GaB$_5$N$_4$P$_2$ (Cm) was studied in r2SCAN, where its calculated smallest direct gap equals 1.702 eV.

Within PBE, InTe (Pm-3m) (remark: doubtful) is found to have a near-Fermi-level density of states (DOS, window half-width ≈ 0.2 eV) of 0.591 states/eV per atom and a Fermi velocity averaged over the Fermi surface of 7.534 10⁵ m/s.

Within MEAM (force field), CoCu (Pmm2) ((001)-plane biaxial strain: +0.75%) is found to have an E(ε) − E(0) of 0.899 meV/atom and an average in-plane stress (tensile positive) of 1.662 GPa.

Within LDA, ScPb$_2$NbO$_6$ (Pmm2) (uniaxially strained by +1.6% along [010]) is found to have a calculated band gap of 2.19 eV. Experimentally, unstrained ScPb2NbO6 (alloy, Pm-3m) has a band gap of 3.2 eV (optical absorption edge).

Within PBE, a two-dimensional structure of indium monosulfide (+1% equibiaxial in-plane strain) is found to have a hole eff. mass (directional harmonic avg.) of 0.540 m₀.

Within PBE, Sr$_2$RuNbO$_6$ (I4/m) ((001)-plane biaxial strain: +0.75%) is found to have a near-Fermi-level density of states (DOS, window half-width ≈ 0.2 eV) of 0.337 states/eV per atom, a spin polarization near E$_F$ of -85.10 %, a largest local spin magnetic moment μ$_{spin}$ of 0.769 μ_B, an E(ε) − E(0) of 1.194 meV/atom and an average in-plane stress (tensile positive) of 2.257 GPa.

Within GW (G₀W₀@PBE), PbZnNCl (P3m1) is found to have a calculated smallest direct gap of 2.447 eV.

SiO2 (C2221) was studied in Vashishta (force field), where its atomic volume equals 14.4 Å³/atom. Measurements on it find a volume of 15.08 Å³/atom (diffraction).

Na2CdSi (F-43m) was studied in PET-MAD-S 1.6 (machine-learned potential), where its compression modulus equals 39 GPa.

Within LDA, PbGe (I$\bar{4}$m2) (fixed SnGe cell) is found to have a calculated band gap of 0.00 eV.

Within rVV10, hexagonal Ge2Sb2Te5 (P-3m1) (-0.8% biaxial strain in the (0001) plane) is found to have a lattice constant a of 4.314 angstrom, a c-axis length of 17.52 angstrom, a density of 6.039 g/cm3, an average nearest-neighbor distance of 3.033 angstrom, a minimum distance from Te to its nearest neighbors of 3.024 angstrom and a longest center-to-vertex distance in the Te coordination polyhedron of 3.244 angstrom. In experiments on unstrained Ge2Sb2Te5 (hexagonal, P-3m1), a = 4.225, c = 17.239 Å. In experiments on unstrained Ge2Sb2Te5 (trigonal, P-3m1), the density is 6.441 g/cm³ (X-ray density).

Within SevenNet-0 (machine-learned potential), Ba$_2$LiAlO$_4$ (P4/mmm) is found to have an atomic volume of 15.6 Å³/atom.

zirconium nitride (F$\bar{4}$3m) was studied in PBE, where its near-Fermi-level density of states (DOS, window half-width ≈ 0.2 eV) equals 0.352 states/eV per atom and its Fermi velocity averaged over the Fermi surface equals 6.606 10⁵ m/s.

Within PBEsol, zinc-blende Si$_{0.5}$Ge$_{0.5}$ is found to have an atomic volume of 21.5 Å³/atom.

PtPdTe$_4$ (P2$_1$/c) was studied in rev-vdW-DF2, where its density equals 9.157 g/cm3, its average nearest-neighbor distance equals 2.732 angstrom, its lattice constant a equals 6.654 angstrom, its b lattice parameter equals 6.631 angstrom, its c-axis length equals 6.674 angstrom and its β (conventional cell) equals 90.87 deg.

rock-salt hafnium carbide (uniaxially strained by +1% along [001]) was studied in SevenNet-l3i5 (machine-learned potential), where its E(ε) − E(0) equals 1.719 meV/atom and its uniaxial normal stress (compression negative) equals 4.314 GPa.